BiOI (P4/nmm): calculated and measured properties

### Density
| source | value | notes |
|---|---|---|
| PBE | 6.92 g/cm³ | calculated |
| HSE06 | 7.3 g/cm³ | calculated |
| lab | 7.92 g/cm³ | tetragonal, 298 K |
| lab | 7.922 g/cm³ | tetragonal, 298 K |
| lab | 8.01 g/cm³ | tetragonal |

### Direct gap
| source | value | notes |
|---|---|---|
| HSE06 | 2.73 eV | calculated |
| PBE | 1.87 eV | calculated |
| lab | 1.94 eV | smallest direct gap, 298 K, optical absorption |

### Volume
| source | value | notes |
|---|---|---|
| PBE | 28.11 Å³/atom | calculated |
| HSE06 | 26.59 Å³/atom | calculated |
| lab | 24.16 Å³/atom | diffraction |
| lab | 24.34 Å³/atom | 295 K, diffraction |

### Band gap
| source | value | notes |
|---|---|---|
| PBE | 1.50 eV | calculated |
| HSE06 | 2.32 eV | calculated |
| lab | 1.89 eV | - |
| lab | 1.7 eV | matlockite, indirect, approximate value |